Crystal; Symmetry; Case; Functional; Atomic volume [A^3/atom]; expt.
ordered Cd0.5Zn0.5WO4; P2, no. 3; under uniaxial strain of +1.6% in the [001] direction; PBE; 12.4; -
rock-salt rubidium hydride; -; under biaxial strain of +1.5% in the (001) plane; PET-MAD-S 1.6 (machine-learned potential); 27.4; unstrained RbH (Fm-3m): volume = 27.50 Å³/atom (diffraction)
Rh2Eu2HoGe3; Cmcm, no. 63; -; PBE+U; 22.4; -
NiAgAsCl; R3m, no. 160; under biaxial strain of -0.8% in the (0001) plane; PET-OMat-S (machine-learned potential); 18.3; -
molybdenum; Im-3m, no. 229; -; PBEsol; 15.4; volume = 15.59 Å³/atom (diffraction)
hcp magnesium; P63/mmc, no. 194; -; MACE-MPA-0 (machine-learned potential); 22.8; volume = 23.79 Å³/atom (diffraction)
FeScGe; P-62m, no. 189; -; PBE; 16.0; -
SnHgS2; P-6m2; -; optB88-vdW; 31.4; -
wurtzite indium antimonide; P63mc, no. 186; under biaxial strain of +2.4% in the (11-20) plane; PET-OMAD-S+D3(BJ) (machine-learned potential); 34.3; unstrained InSb (F-43m): volume = 33.85 Å³/atom (diffraction)
MgSnN2; P3m1; at 16 GPa; RPBE; 13.4; -
CuAl2-type NiZr2; -; -; PBEsol; 17.7; volume = 18.32 Å³/atom (diffraction)
B2 GaNi; Pm-3m, no. 221; -; PBE; 12.5; volume = 12.02 Å³/atom (diffraction)
InH2F; P4/mmm, no. 123; -; PBEsol; 15.1; -
CrHgSr2S4; P4/mmm, no. 123; -; PBEsol; 26.7; -
Ge3SSe2; P-3m1, no. 164; -; MACE-MPA-0 (machine-learned potential); 21.9; -
Ta2Nb2MoC5; R-3m; +3% biaxial strain in the (0001) plane; PBE; 11.5; -
lanthanum iodide; P63/m, no. 176; -; LDA; 37.2; -
NiPtCoFe; Pmmm, no. 47; -; LDA; 11.5; -
Sn2HgMg2S5; I4/mmm, no. 139; -; PBE; 21.7; -
Al4O5; Cmcm, no. 63; under 10 GPa pressure; PBEsol; 9.6; -
Mn2Nb2TaSc; Imm2, no. 44; under 15 GPa pressure; PET-OMAD-S (machine-learned potential); 14.6; -
TiAl3-type Ga3Ta; -; under 6 GPa pressure; r²SCAN; 15.1; Ga3Ta (I4/mmm) at ambient pressure: volume = 16.05 Å³/atom (diffraction)
titanium; Im-3m, no. 229; -; RPBE; 17.8; volume = 17.68 Å³/atom (298 K, diffraction)
ZnCd2SeTe2; P3m1, no. 156; -; Stillinger-Weber (force field); 29.8; -
3C-gallium phosphide; -; -; RPBE+D3; 21.1; volume = 20.24 Å³/atom (diffraction)
Sn3CuHf5; P63/mcm, no. 193; -; PBEsol; 19.9; -
iridium monosilicide; Pm-3m, no. 221; -; PBEsol; 13.2; IrSi (Pnma): volume = 13.99 Å³/atom (diffraction)
AlGaO3; Cm, no. 8; under biaxial strain of +0.75% in the (001) plane; MACE-MPA-0 (machine-learned potential); 10.4; -
MoOS; P4/nmm, no. 129; -; r2SCAN+rVV10; 13.9; -
ordered Hf0.5Zr0.5Ni3; P-6m2, no. 187; under biaxial strain of -1.5% in the (10-10) plane; MS2; 12.3; -
Au3Pd; I4/mmm, no. 139; under uniaxial strain of +1.5% in the [001] direction; PET-OMat-S (machine-learned potential); 17.2; -
CdZn5As4; P-42m; -; PET-OMat-S (machine-learned potential); 22.2; -